Q: What does PBE give for Sr3ZrTi2O9 (space group P4/mmm) (+1.5% biaxial strain in the (001) plane)?
A: The a is 4.099 Å, the unit-cell parameter c is 11.93 Å, the theoretical density is 4.920 g/cm3, the average nearest-neighbor distance is 2.155 Å, the shortest bond length from O to its first coordination sphere is 1.914 Å and the longest O–X distance (X = first-shell neighbor) is 2.112 Å.

Measurements on In0.25Ga0.75Sb (alloy, F-43m) find a band gap of 0.5 eV (polycrystal, 300 K, electrical and optical).
Q: What does PBEsol give for ordered In0.25Ga0.75Sb (space group I-42m) (ordered, space group I-42m)?
A: The computed bandgap is 0.00 eV.

In experiments on FeO2 (P1), the volume is 14.21 Å³/atom (diffraction).
Task: estimate the MACE-MPA-0 (machine-learned potential) result for FeO2 (space group Fd-3m).
Answer: V/N 12.8 Å3/atom

Q: What does PBE give for GeSiO4 (space group P2/c)?
A: The computed bandgap is 2.91 eV.